Simulation summary

crystal  space group  case  functional  remark  result  experiment
ordered Sn0.5Ge0.5  R-3m  -  MACE-MPA-0 (machine-learned potential)  -  volume per atom 28.9 A^3/atom  -
caesium dichloroiodide (CsICl2)  R-3m  neutral Cl vacancy (V_Cl), 32-atom supercell  DFT (LDA)  -  net spin magnetization integrated over the cell 1 Bohr magnetons; highest spin moment of any atom 0.295 Bohr magnetons  -
BiSbS3  Cm  sheet, layer number N = 1  PBE+D3(BJ)  -  ionization potential (IP) 5.88 eV  -
YB6  Pm-3m  La substituting for Y, 1 in 8  DFT (r2SCAN)  -  density of states within about 0.4 eV of the Fermi energy 0.120 states/eV per atom  -
ordered Cd0.25Mg0.25Hg0.5S0.25Te0.75  Pm  -  DFT (PBE)  -  ρ 5.938 g/cm³; average distance from each atom to its closest neighbor 2.698 Å; a 6.384 Å; b 4.575 Å; lattice parameter c 9.124 Å; β angle of the conventional unit cell 90.14 degrees  -
GaAlNAs  P3m1  (11-20) surface, 3.6 Å film  DFT (PBE)  -  ionization potential (IP) 5.36 eV  -
Ge3C2S2  P3  neutral Ge vacancy (3-fold site), 28-atom cell  r2SCAN+D3(BJ)  doubtful: the cells may differ in a second way, such as a distortion that only some of them made, so their differences needn't come from the stated change  density of states within about 0.4 eV of the Fermi energy 0.009 states/eV per atom  -
strontium tin oxide (SrSnO3)  Imma  -  DFT (PBEsol)  -  volume per atom 13.2 A^3/atom  SrSnO3 (Pnma): volume 13.07 Å³/atom (diffraction)
Ti3MoN2  Imm2  neutral B interstitial, under -3% of biaxial strain in the (001) plane ({001} on the underlying tetragonal axes), 30-atom cell  DFT (r2SCAN)  -  density of states within about 0.4 eV of the Fermi energy 0.558 states/eV per atom  -
cubic aluminium nitride  F-43m  -  LAK  doubtful: it includes the strain energy of another functional's geometry  formation energy per atom -1.59 eV atom⁻¹  AlN (P63mc): formation enthalpy -318 kJ/mol (298.15 K)
Sc4AlInN6  Cmmm  -  DFT (PBE)  -  ρ 4.956 g/cm³; average distance from each atom to its closest neighbor 2.178 Å; a 4.497 Å; b 13.46 Å; lattice parameter c 4.491 Å; mean nearest-neighbour (NN) distance of indium for a coordination number of 6 2.274 Å  -
zinc blende Si0.5Ge0.5 (110) surface  F-43m  H-passivated thin film, t = 11.8 Å  HSE06@PBE  -  ionization potential (IP) 4.79 eV  -
FeNiB  Fmmm  -  DFT (r2SCAN)  -  a 4.179 Å; b 7.028 Å; lattice parameter c 7.246 Å; ρ 7.825 g/cm³; average distance from each atom to its closest neighbor 2.130 Å; mean nearest-neighbour (NN) distance of iron for a coordination number of 15 2.479 Å  -
α-quartz beryllium difluoride (0001) surface  P3121  slab thickness = 10.6 Å  HSE06@PBE  -  theoretical band gap 9.42 eV  -
Cd5Se3Te2  Imm2  (100) surface, 6.8 Å film  DFT (PBE)  -  electron affinity (EA) 4.05 eV  -
magnesium germanium diarsenide (MgGeAs2)  I-42d  -  SevenNet-0 (machine-learned potential)  -  volume per atom 25.5 A^3/atom  -